Simulation summary

| Formula | Space group | System | Theory | Result | experiment |
|---|---|---|---|---|---|
| Ga₂S₃ | Imm2 | - | r2SCAN+rVV10, without spin-orbit coupling, at 300 K | DOS effective mass of electrons mde 1.10 mₑ; hole density-of-states effective mass 2.79 mₑ | - |
| ZnTa₂O₆ | C2 | - | DFT-PBEsol | net spin moment 0.00 μ_B/atom | - |
| alpha-Mg₂GeO₄ | - | (010) slab | DFT (r2SCAN) | H₂ adsorption energy ΔE_ads in the molecular state from r2SCAN -0.19 eV | - |
| Cu₄Mg₇PtAl₄Se₁₆ | P-4 | - | DFT (r2SCAN) | cell volume per atom 23.7 Å3/atom | - |
| WSi | P2₁3 | (210) slab | DFT (r2SCAN) | work function φ 4.71 eV | - |
| YbAl₃ | P6₃/mmc | - | DFT (r2SCAN) | bulk elastic modulus 73 GPa | YbAl3 (Pm-3m): bulk modulus = 91.3 GPa (polycrystal, 295 K, resonant ultrasound spectroscopy) |
| Gd₂Pd₂O₇ pyrochlore | - | neutral oxygen-site vacancy (V(O)) | hybrid DFT (HSE06) | total magnetic moment change ΔM upon vacancy formation 0.00 μ_B | - |
| Ag₁₅Al₈RhB₈Se₃₂ | P-4 | - | r2SCANh | calculated electronic band gap 1.55 eV | - |
| ReSb₅O₁₂(SO₄)₄ | P-1 | - | r2SCAN+rVV10 | shear modulus 47 GPa; Young's modulus 108 GPa | - |
| Cd₂Ga₂Te₅ | C2 | - | r2SCAN+rVV10 | enthalpy of formation -0.44 eV/atom | - |
| Pd₄Pt₂Au₃Bi | Imm2 | (001) slab | r2SCAN+rVV10 | E_surf 1.51 J m-2 | - |
| MgAl2O4 | Cmcm | - | hybrid DFT (HSE06) | high-frequency relative permittivity 3.07; lowest optical phonon frequency ω_opt(Γ) 115 cm-1; highest zone-centre phonon wavenumber with the longitudinal-optical (LO) correction 876 cm-1 | MgAl2O4 (Fd-3m): electronic permittivity = 2.77 (300 K, infrared reflectance) |